First-principles data

* Cd5S2Se2Te [Cm], Sb substituting for Te, 1 in 4: r²SCAN substitution energy E$_{sub}$ 1.75 eV
* TlI$_3$ [Pnma]: HSE unit-cell parameter a 10.63 Å, cell parameter along the b axis 6.574 Å, cell length c 9.914 Å, crystal density 5.609 g/cm³, average distance from each atom to its closest neighbor 3.079 Å, minimum distance between any two atoms 2.825 Å; vs experiment: a = 10.599, b = 6.419, c = 9.436 Å (diffraction cell quoted from ICSD 61349, on the paper's own axes)